DFT results

Task: estimate the PET-OMAD-S (machine-learned potential) result for WZr2TaSi4 in Pmmm.
Answer: volume 16.1 Å³ per atom

Q: What does MACE-MPA-0 (machine-learned potential) give for Ga₄N₂PAs in P3m1, trigonal (ε_[0001] = +1.5%, uniaxial)?
A: The volume is 16.8 Å³ per atom.

Task: estimate the PBE result for rock-salt CsCl in Fm-3m (at 6 GPa).
Answer: volume 34.3 Å³ per atom
In the lab, CsCl (Fm-3m) at ambient pressure shows a volume of 43.24 Å³/atom (diffraction).

Task: estimate the PBEsol result for 21R-SiC (ε_[0001] = +1.5%, uniaxial).
Answer: volume 10.5 Å³ per atom
In experiments on unstrained SiC (P3m1), the volume is 10.34 Å³/atom (diffraction).

Task: estimate the MACE-MPA-0 (machine-learned potential) result for GeSi₃ in C2/m, monoclinic (ε_[100] = -0.75%, uniaxial).
Answer: volume 21.0 Å³ per atom

Task: estimate the PBE result for AlTaO₄ in Pbcn, orthorhombic ((100)-plane biaxial strain: -1%).
Answer: volume 10.2 Å³ per atom
Measurements on unstrained AlTaO4 (Pbcn) find a volume of 10.06 Å³/atom (diffraction).

Task: estimate the PBEsol result for Hf2ZrGeO8 in Pmm2.
Answer: volume 10.8 Å³ per atom

Task: estimate the PET-MAD-S 1.6 (machine-learned potential) result for PtPdSi in F4̄3m, cubic (ε_[001] = +3%, uniaxial).
Answer: volume 15.4 Å³ per atom